Li4Be3(PO4)3Cl (P-43n): calculated and measured properties

Volume
- calculated, DFT-r2SCAN: 11.19 Å³/atom
- measured: 11.24 Å³/atom (298 K, diffraction)